First-principles data

- MgCuAs (space group P3m1): PET-OMat-S (machine-learned potential) volume per atom 18.8 A^3/atom; vs lab value: MgCuAs (P4/nmm): volume 16.31 Å³/atom (diffraction)
- Pb4S7O (space group R3): DFT-r2SCAN (remark: doubtful: the cell and its end members may not have kept one structure) alloy formation enthalpy from the Pa-3 parent compounds PbO2 and PbS2 112.4 meV/atom